First-principles data

Cs2Zn3N2Se (space group #191); DFT (LDA); hole effective mass m_h* harmonically averaged over directions 0.764 m_e
B1 niobium monocarbide, (001) biaxial strain, ε = +2.4%; MEAM (force field); average volume per atom 12.2 A^3/atom; vs lab value: unstrained NbC (Fm-3m): volume = 11.16 Å³/atom (diffraction)
Zn3SeTe2 (space group #119), ε = +2.4% along [001], all other strain components zero; DFT-PBEsol (remark: doubtful); ε_s 11.8
CuAu-ordered GaAlAs2 (space group P-4m2); DFT-PBE (remark: doubtful); ε_s 14.2
ordered Mg0.5Zn0.5In2N2F2 (space group #216); DFT (r2SCAN) (remark: doubtful); average DOS within approximately ±0.4 eV of the Fermi level 0.165 states/eV per atom
silver antimony sulfide (AgSbS2) (space group #160); DFT-PBEsol; hole effective mass m_h* harmonically averaged over directions 0.585 m_e; Hill shear modulus 15.50 GPa; E_Hill 43.09 GPa; stiffness matrix element C11 81.18 GPa; stiffness matrix element C12 42.24 GPa
rock-salt yttrium monoselenide (space group #225), (001) biaxial strain, ε = -1.2%; DFT (LDA); lowest q = 0 optical phonon frequency ν_opt (minus sign if imaginary) 217.0 cm-1
magnesium silicon arsenide (MgSiAs2) (space group #156); PBEsol+D3; E_f -0.12 eV atom⁻¹